Calculated properties

Compound & Symmetry & Case & Theory & Result & observed \\
\hline
Mg3LaHf2 & P4/mmm & - & SevenNet-l3i5 (machine-learned potential) & bulk modulus B 60 GPa & - \\
antifluorite dipotassium monoxide & - & - & DFT (PBEsol) & volume 21.2 Å³ per atom & volume 22.22 Å³/atom (diffraction) \\
In2Ga2PAs3 & F-43m & - & hybrid DFT (HSE06) & ρ 5.189 g/cm³; mean nearest-neighbor separation 2.490 Å; length of lattice vector a 11.70 Å & - \\
CsGaSe3 & Cc & [100], [010] shear strain component = +1.5% & AK13 & directionally averaged hole effective mass (harmonic mean) 3.329 m_e & - \\
La4Ga3 & R-3 & - & DFT (r2SCAN) & D(E) averaged from about 0.4 eV below to about 0.4 eV above E_F 0.935 states/eV per atom; Hill-averaged shear modulus G_H 11.57 GPa; Young's modulus (Voigt–Reuss–Hill average) 31.71 GPa; elastic stiffness constant C11 76.50 GPa; elastic stiffness constant C12 35.39 GPa; elastic stiffness constant C13 37.72 GPa & - \\
La4Cu4O4SSe3 & P4mm & +1.6% [110] uniaxial strain, lateral dimensions fixed & DFT (r2SCAN) & electron effective mass m* 0.57 m_e & - \\
NiRuAl3 & I4mm & - & PET-OMat-S (machine-learned potential) & volume 13.3 Å³ per atom & - \\
PtAu2Ag4 & Cmmm & - & DFT (LDA) & D(E) averaged from about 0.2 eV below to about 0.2 eV above E_F 0.301 states/eV per atom & - \\